{"formula": "H4NF", "sg": "P-43m", "case": "+1.5% shear strain between [110] and [001]", "xc": "DFT-HSE06", "remark": "without LO-TO splitting", "highest-frequency Γ mode without LO–TO splitting [cm⁻¹]": 3222, "measured": "unstrained H4NF (P63mc): highest zone-centre phonon 2876 cm⁻¹ (powder, Raman spectroscopy)"}